Computed values

With vdW-DF-cx, we obtain for GaS [Fm-3m, #225] a calculated bandgap of 0.0 eV. In experiments on GaS (phase not stated), the band gap is 2.5 eV (indirect, bulk). Calculations on cubic NaTaO3 [Pm-3m] (+3% uniaxial strain along [001]) with DFT (r2SCAN) yield an atomic volume of 13 Å3/atom. As measured, unstrained NaTaO3 (Pm-3m) has a volume of 12.15 Å³/atom (diffraction). With SevenNet-0 (machine-learned potential), we obtain for ZnCd2WN4 [Pc] (+0.75% biaxial strain in the (001) plane) a ΔE vs. the undeformed cell of 0.647 meV/atom and a direction-averaged in-plane stress σip (positive for tension) of 0.921 GPa. Calculations on Pb2HfTiO6 [P4mm, #99] ((001) biaxial strain, ε∥ = +2%, ε⊥ = 0) with DFT (PBE) yield a directionally averaged hole effective mass (harmonic mean) of 0.623 m0, a ΔE vs. the undeformed cell of 9.688 meV/atom and a direction-averaged in-plane stress σip (positive for tension) of 5.625 GPa.